Calculated properties

ordered BaMg0.5Cd0.5ZnSe3 [C2/m] by WC (remark: doubtful) -> hole effective mass (harmonic mean over directions) 0.909 m_e
Rh-Cu-Al compound Rh2CuAl3 [Cmmm] by hybrid DFT (HSE06) -> V/N 13.2 Å^3/atom
ordered Mg0.2Cd0.4Hg0.4Te [I-4m2] by DFT (r2SCAN) -> cell parameter a 4.641 Å, lattice parameter c 32.55 Å, volumetric mass density 6.102 g/cc, mean NN distance 2.828 Å
BaWF6 [R-3m] by r2SCAN+SOC (remark: doubtful: a missing or small moment may come from starting with too little spin, or none) -> V/N 14.9 Å^3/atom
TaVPd2Si4 (tantalum vanadium palladium silicide) [P4/mmm] by DFT (r2SCAN) -> V/N 13.8 Å^3/atom
InS (indium sulfide) [R3m], biaxially strained by -2.4% in the (0001) plane by r2SCAN+D3(BJ) -> V/N 25.6 Å^3/atom [measured: unstrained InS (Pnnm): volume = 23.29 Å³/atom (diffraction)]
VS2 [R-3m], +0.8% biaxial strain in the (0001) plane by TM -> magnetization M 0.20 μ_B/atom
Ta-Al-Sn compound Ta6AlSn [Pm-3] by DFT (PBEsol) -> V/N 17.7 Å^3/atom
AlGe2Sb [I-42d] by DFT (PBEsol) -> calculated direct gap E_g,dir 0.248 eV
SnPt2S2Se4 [Cm] by r2SCAN+D3(BJ) -> volumetric mass density 7.403 g/cc, mean NN distance 2.473 Å, cell parameter a 19.11 Å, b 3.697 Å, lattice parameter c 5.644 Å, lattice parameter β (conventional cell) 90.25 degrees
ordered MgAl0.75Ga0.25AsO [P1] by DFT (r2SCAN) (remark: without LO-TO splitting) -> highest-frequency Γ mode without LO–TO splitting 608 1/cm
TiSiS4 [I41/amd] by hybrid DFT (HSE06) -> calculated bandgap 1.72 eV
BaAg2SiSTe3 [Cm] by DFT (PBEsol) (remark: without LO-TO splitting) -> highest-frequency Γ mode without LO–TO splitting 493 1/cm
Sr4HfPbO8 (strontium hafnium lead oxide) [P2/m], shear strain of +2.25% between the [001] and [010] directions by evGW0@PBEsol -> calculated direct gap E_g,dir 3.355 eV
MgYGaSn [Pmmm] by r2SCAN+rVV10 -> formation energy -0.54 eV atom⁻¹
Sr-Y-Zn-Ga compound SrYZn2Ga2 [P-3m1] by PET-OMat-S (machine-learned potential) -> modulus of rigidity (Hill average) 32.79 GPa, Young's modulus E in the Hill approximation 79.11 GPa, second-order elastic constant C11 114.3 GPa, second-order elastic constant C12 13.36 GPa, second-order elastic constant C13 23.23 GPa, second-order elastic constant C33 65.15 GPa
Al4SeS3Cl4 [P1] by rMS-RPBEl -> hole effective mass (harmonic mean over directions) 2.086 m_e
lonsdaleite-type Sn by vdW-DF2 -> N(E) within ~0.2 eV of E_F 0.114 states/eV per atom
Pb2AuI7 (lead gold iodide) [P-1] by SG4 -> formation energy -0.52 eV atom⁻¹
Pb2SnS3 [Immm] by PET-MAD-S 1.6 (machine-learned potential) -> V/N 26.1 Å^3/atom
MoAs (molybdenum arsenide) [P-6m2] by SCAN+rVV10 -> N(E) within ~0.4 eV of E_F 0.413 states/eV per atom
Ti3Mo2Ge3C8 [P3m1] by PET-OMAD-S (machine-learned potential) -> modulus of rigidity (Hill average) 63.84 GPa, Young's modulus E in the Hill approximation 170.9 GPa, second-order elastic constant C11 275.9 GPa, second-order elastic constant C12 119.3 GPa, second-order elastic constant C13 119.1 GPa, second-order elastic constant C33 326.6 GPa
Cu-Zn compound CuZn3 [I4/mmm] by DFT (PBEsol) -> ρ_0λ within the basal plane 8.477 10⁻¹⁶ Ω m², ρ_0λ along c 8.728 10⁻¹⁶ Ω m²
NaCuZnSnSe4 [I-4] by PET-MAD-S 1.6 (machine-learned potential) -> bulk modulus 46 GPa